Calculated properties

formula  space group  functional  volume per atom [A^3/atom]  experimental value
ZrGe  F-43m  PBEsol  28  -
AlIn$_5$N$_6$  R3, no. 146  LDA  14  -
Cs$_2$HgFBr$_3$  Immm, no. 71  r2SCAN  35  -
rock-salt HfN  Fm$\bar{3}$m, no. 225  optB88-vdW  12  volume = 11.53 Å³/atom (diffraction)